DFT results

With DFT (PBEsol), we obtain for ordered In₀.₂Ga₀.₆Al₀.₂P (R3m, #160) (+0.75% biaxial strain in the (0001) plane) (remark: without LO-TO splitting) an ω_max(Γ) of 447 cm⁻¹.
Calculations on ordered Sc₀.₅Ga₀.₅N (P3m1, #156) (on the lattice of InGaN2) with DFT (PBEsol) (remark: without LO-TO splitting) yield an ω_max(Γ) of 587 cm⁻¹.
With DFT-LDA, we obtain for Bi2Te2Se (R-3m) (-4.5% biaxial strain in the (0001) plane) (remark: without LO-TO splitting) an ω_max(Γ) of 165 cm⁻¹. In experiments on unstrained Bi2Te2Se (ordered tetradymite, quintuple layers Te-Bi-Se-Bi-Te, R-3m), the highest zone-centre phonon is 154.6 cm⁻¹ (single crystal, 10 K, Raman scattering).
With MACE-MPA-0 (machine-learned potential), we obtain for Ge₃Hf₃N₈ (Pm, #6) (remark: without LO-TO splitting) an ω_max(Γ) of 746 cm⁻¹.
Calculations on ordered Zr₀.₅Ti₀.₅ (Pm3̄m, #221) with DFT (PBE) (remark: without LO-TO splitting) yield an ω_max(Γ) of 194 cm⁻¹.
Calculations on palmierite-type Sr₃V₂O₈ (-1.2% uniaxial strain along [0001]) with r2SCAN meta-GGA (remark: without LO-TO splitting) yield an ω_max(Γ) of 911 cm⁻¹.
With DFT (PBEsol), we obtain for Li₂SrGa₂ (I4/mmm, #139) (+2% biaxial strain in the (001) plane) (remark: without LO-TO splitting) an ω_max(Γ) of 339 cm⁻¹.
Calculations on Al2NP (P3m1) with PET-OMAD-S (machine-learned potential) (remark: without LO-TO splitting) yield an ω_max(Γ) of 656 cm⁻¹.
With optB88-vdW, we obtain for GeSi3 (P-6m2) (remark: without LO-TO splitting) an ω_max(Γ) of 481 cm⁻¹. Experimentally, Si0.75Ge0.25 (diamond-type random alloy, Fd-3m) has a highest zone-centre phonon of 502 cm⁻¹ (film, 300 K, Raman scattering).
With SevenNet-l3i5 (machine-learned potential), we obtain for ordered K₀.₅Li₀.₅Ta₀.₅Nb₀.₅O₃ (R3, #146) (remark: without LO-TO splitting) an ω_max(Γ) of 901 cm⁻¹.
Calculations on ordered CsPbCl₁.₅Br₁.₅ (Pmmm, #47) with DFT (PBEsol) (remark: without LO-TO splitting) yield an ω_max(Γ) of 212 cm⁻¹.
With DFT (PBE), we obtain for Na3Li3Sb2 (P3m1) (remark: without LO-TO splitting) an ω_max(Γ) of 307 cm⁻¹.
With SevenNet-0 (machine-learned potential), we obtain for Bi2RuAlO6 (P4/mmm) (remark: without LO-TO splitting) an ω_max(Γ) of 664 cm⁻¹.
Calculations on LaRu3Si2 (P6/mmm) (at 12 GPa) with DFT (PBE) (remark: without LO-TO splitting) yield an ω_max(Γ) of 460 cm⁻¹.
Calculations on Sn₂CO₂ (I4̄m2, #119) with MACE-MPA-0+D3(BJ) (machine-learned potential) (remark: without LO-TO splitting) yield an ω_max(Γ) of 573 cm⁻¹.
Calculations on Fe2PdNi (P4/mmm) with MACE-MPA-0 (machine-learned potential) (remark: without LO-TO splitting) yield an ω_max(Γ) of 227 cm⁻¹.
With SevenNet-0+D3(BJ) (machine-learned potential), we obtain for NaNbS₃ (R3c, #161) (remark: without LO-TO splitting) an ω_max(Γ) of 467 cm⁻¹.
With AM05, we obtain for Be2C (Fm-3m) (remark: without LO-TO splitting) an ω_max(Γ) of 713 cm⁻¹.
Calculations on hexagonal close-packed Pd with r2SCAN meta-GGA (remark: without LO-TO splitting) yield an ω_max(Γ) of 213 cm⁻¹.
Calculations on SrCuN (P63/mmc) with MACE-MPA-0 (machine-learned potential) (remark: without LO-TO splitting) yield an ω_max(Γ) of 211 cm⁻¹.
Calculations on GaIn₂PAs₂ (P3m1, #156) with PET-OMAD-S (machine-learned potential) (remark: without LO-TO splitting) yield an ω_max(Γ) of 336 cm⁻¹.
Calculations on ordered Na₀.₇₅Li₀.₂₅Ge (Pnma, #62) with PET-OMat-S+D3(BJ) (machine-learned potential) (remark: without LO-TO splitting) yield an ω_max(Γ) of 488 cm⁻¹.
With PBE+rVV10L, we obtain for NiGe (Pm3̄m, #221) (remark: without LO-TO splitting) an ω_max(Γ) of 143 cm⁻¹.
Calculations on sinoite (Si₂N₂O) (-1% biaxial strain in the (010) plane) with r2SCAN meta-GGA (remark: without LO-TO splitting) yield an ω_max(Γ) of 1097 cm⁻¹.